DFT results

F6 Li2 Ti1 in P$\bar{3}$1m by r2SCAN -> calculated minimum direct energy gap 5.33 eV
Na1 S2 Y1 in R$\bar{3}$m by r2SCAN -> calculated minimum direct energy gap 3.54 eV
K2PtAs2 in Cmcm by r2SCAN+rVV10 -> calculated minimum direct energy gap 1.57 eV
B1 Ca1 Na1 O3 in P2$_1$3 by r2SCAN -> calculated minimum direct energy gap 4.35 eV
KBaBi in P-62m by HSE06 -> calculated minimum direct energy gap 0.53 eV
Cu3 I2 Lu1 Se2 in R3m by HSE06 -> calculated minimum direct energy gap 1.83 eV, ρ$_{calc}$ 6.37 g/cm^3, decomposition energy (negative if stable) 18 meV atom⁻¹
ScGeTe3 in R-3 by HSE06 -> calculated minimum direct energy gap 1.62 eV
Cu1 I4 Tl3 in I$\bar{4}$3m by HSE06 -> calculated minimum direct energy gap 2.28 eV
Ba3 N1 Sb1 in R3m by HSE06 -> calculated minimum direct energy gap 0.94 eV
(NO2)H4F5 in C2 by HSE06 -> calculated minimum direct energy gap 5.63 eV
Cs1 F3 Pb1 in R3c by r2SCAN -> calculated minimum direct energy gap 4.11 eV
Ca1 Cl3 Li1 in C2/m by r2SCAN -> calculated minimum direct energy gap 5.84 eV
B1 C7 Cs1 in P$\bar{6}$m2 by r2SCAN -> calculated minimum direct energy gap 0.45 eV
Hg3 I2 Te2 in C2, spin-paired calculation by r2SCAN+rVV10 -> calculated minimum direct energy gap 1.81 eV [observed: Hg3 I2 Te2 (C2/c): band gap = 1.93 eV]
Li1 Rh1 S2 in P$\bar{3}$m1 by HSE06 -> calculated minimum direct energy gap 2.20 eV
As1 Na1 P2 S3 Se3 in R3 by HSE06 -> calculated minimum direct energy gap 2.66 eV
Cd1 H6 Ir1 Na1 in F$\bar{4}$3m by r2SCAN -> calculated minimum direct energy gap 4.20 eV
Fe1 Lu2 N3 in Immm by r2SCAN -> calculated minimum direct energy gap 0.96 eV
Cl3 Lu1 in Fm$\bar{3}$m by HSE06 -> calculated minimum direct energy gap 3.92 eV
Li3 S4 Sb1 in Pmn2$_1$ by r2SCAN+rVV10 -> calculated minimum direct energy gap 2.64 eV
Cl1 I1 Nb1 S2 in P$\bar{1}$ by HSE06 -> calculated minimum direct energy gap 2.23 eV
Ge1 Mg1 N2 in I$\bar{4}$2d by r2SCAN+rVV10 -> calculated minimum direct energy gap 3.18 eV [observed: Ge1 Mg1 N2 (Pna21): band gap = 4.28 eV (film, optical transmittance)]
H6 Hg1 Ir1 Na1 in F$\bar{4}$3m by r2SCAN -> calculated minimum direct energy gap 3.12 eV
Be1 Li1 Sb1 in F$\bar{4}$3m by HSE06 -> calculated minimum direct energy gap 2.63 eV
Na1 Sb1 Sr1 in Pnma by HSE06+D3 -> calculated minimum direct energy gap 1.62 eV, ρ$_{calc}$ 4.35 g/cm^3, decomposition energy (negative if stable) 8 meV atom⁻¹
Ca1 O3 Pb1 in Cmcm by HSE06 -> calculated minimum direct energy gap 2.44 eV
Na1 Sb1 Sn1 in P6$_3$mc by HSE06 -> calculated minimum direct energy gap 0.85 eV
La(HCO2)3 in R3m by HSE06 -> calculated minimum direct energy gap 6.14 eV
Cu3In3Se4Br4 in P-4 by HSE06 -> calculated minimum direct energy gap 1.45 eV
tetragonal PbBi$_2$Ta$_2$O$_9$ by HSE06 -> calculated minimum direct energy gap 3.95 eV
Cl1 K2 N1 O2 in Pmc2$_1$ by HSE06+D3 -> calculated minimum direct energy gap 4.55 eV, ρ$_{calc}$ 2.34 g/cm^3, decomposition energy (negative if stable) 55 meV atom⁻¹
Li3AuS2 in P42/mcm by HSE06 -> calculated minimum direct energy gap 3.17 eV